Computed values

GaBAs2 (No. 160), (0001) biaxial strain, ε = +0.8% by PBEsol -> calculated bandgap energy 0.28 eV
δ-TiH2 (No. 225) by SCAN -> calculated bandgap energy 0.00 eV; vs expt.: band gap 0 eV (metallic, no gap)
BN (No. 187), (0001) biaxial strain, ε = -3% by PBE0@PBE -> calculated bandgap energy 6.53 eV; vs expt.: unstrained BN (P-6m2): optical gap 6.04 eV (deep-UV cryogenic micro-photoluminescence of the exciton)
rock-salt LiBr (No. 225) by HSE06@PBE -> calculated bandgap energy 6.29 eV; vs expt.: band gap 7.6 eV (NaCl structure)
PbS (P42/mmc) by HSE03 -> calculated bandgap energy 0.00 eV; vs expt.: PbS (NaCl type, Fm-3m): band gap 0.42 eV
PdK2C2 (No. 164) by HSE06@PBE -> calculated bandgap energy 2.31 eV; vs expt.: optical gap 2.55 eV (at the absorption edge's inflection point, at an unstated temperature, by diffuse reflectance, on a powder)
body-centered cubic Na, (110) biaxial strain, ε = -0.5% by rVV10 -> calculated bandgap energy 0.00 eV; vs expt.: unstrained Na (bcc, Im-3m): band gap 0 eV (a metal, no gap)
antifluorite K2S, uniaxial [111] strain of +3% by PBEsol -> calculated bandgap energy 2.29 eV
zinc-blende AlAs (No. 216), (110) biaxial strain, ε = -2.4% by GW (G0W0@PBE) -> calculated bandgap energy 1.68 eV; vs expt.: unstrained AlAs (F-43m): band gap 2.17 eV (298 K)
Cu2O (No. 224) by HSE06 -> calculated bandgap energy 2.10 eV; vs expt.: band gap 2.17 eV (cuprite)
O1-TiLiS2 by PBEsol -> calculated bandgap energy 0.00 eV
α-Al, 20 GPa by PBE+D4 -> calculated bandgap energy 0.00 eV; vs expt.: Al (Fm-3m) at ambient pressure: band gap 0 eV (a metal, no gap)
AlB2P2As (I-4m2), +0.5% uniaxial strain along [001] by GW (G0W0@PBE) -> calculated bandgap energy 1.17 eV
Al2CaC2 (No. 164) by revPBE -> calculated bandgap energy 0.82 eV
c-Si by HSE06@PBE -> calculated bandgap energy 1.13 eV; vs expt.: band gap 1.1 eV (crystalline)
perovskite KMgF3 (Pm-3m), +1.6% biaxial strain in the (001) plane by GW (G0W0@PBE) -> calculated bandgap energy 11.22 eV
AlGaN2 (No. 160), 4.5 GPa by GW (G0W0@PBEsol) -> calculated bandgap energy 4.30 eV
B4 ZnO, (0001) biaxial strain, ε = +2.4% by PBE -> calculated bandgap energy 0.91 eV; vs expt.: unstrained ZnO (P63mc): band gap 3.2 eV (300 K)
Al2BSb3 (No. 156) by WC -> calculated bandgap energy 0.00 eV
alpha-MgH2 by GW (G0W0@PBE) -> calculated bandgap energy 5.65 eV
GaBP2 (No. 156), under biaxial strain of +3% in the (0001) plane, other dimensions fixed by PBEsol+D3 -> calculated bandgap energy 0.41 eV
AlGa2InP4 (No. 115) by HSE06@PBE -> calculated bandgap energy 2.13 eV
AlBAs2 (No. 156) by GW (G0W0@PBE) -> calculated bandgap energy 0.78 eV
anti-CdI2-type Ta2C by LDA -> calculated bandgap energy 0.00 eV; vs expt.: band gap 0 eV (a metal, no gap)
AlB2N3 (No. 119) by PW91 -> calculated bandgap energy 3.25 eV
antifluorite Na2Se by GW (G0W0@PBEsol) -> calculated bandgap energy 3.66 eV
Al2InAs3 (No. 156) by r2SCAN -> calculated bandgap energy 1.38 eV
calcite CaCO3 (No. 167) by HSE06@PBE -> calculated bandgap energy 7.22 eV
tetragonal ZnF2 by GW (G0W0@PBE) -> calculated bandgap energy 6.87 eV; vs expt.: band gap 7.0 eV
B2 TcTi by PBEsol -> calculated bandgap energy 0.00 eV
Heusler AlNi2Hf by r²SCAN+rVV10 -> calculated bandgap energy 0.00 eV; vs expt.: band gap 0 eV (Heusler, a metal, no gap)
ZnCdO2 (No. 141), with the lattice vectors of MgZnO2 by r2SCAN -> calculated bandgap energy 0.86 eV